DFT results

Compound; Space group; Case; Method; Result; experimental value
PtNiGeSi; Pmc21; -; r²SCAN; formation energy from the elements -0.5 eV per atom; -
(11-20) hcp Re surface; -; 4.1 Å film; PET-MAD-S 1.6 (machine-learned potential); specific surface energy 3.5 J/m²; -
(110) PtNiSi2 surface; P4mm, No. 99; 9.2 Å film; r²SCAN; "avg. NN distance r_NN 2.337 Å; height difference between the highest and lowest nuclei in the film 7.176 Å; closest atom–atom distance 2.271 Å"; -
Ge2SSe; P21/m, No. 11; -; rev-vdW-DF2; mean interlayer d-spacing 5.394 Å; -
1T-HfSe2; -; -; HSE06@PBE; computed smallest direct gap 2.284 eV; smallest direct gap = 2.02 eV (1T, reflectivity)
AlN; F-43m; -; revTPSS; harmonic mean of the directional hole effective masses 0.636 m0; -
AuCuSn2; -; (010) film, about 11 Å thick ({0001} on the underlying hexagonal axes), with Pb for the outermost Sn; GGA-PBEsol; computed band gap E_g 0.0 eV; -
Zr2O2STe; P21; (100) surface, 5.8 Å film; HSE06@PBE; VBM depth below vacuum 5.5 eV; -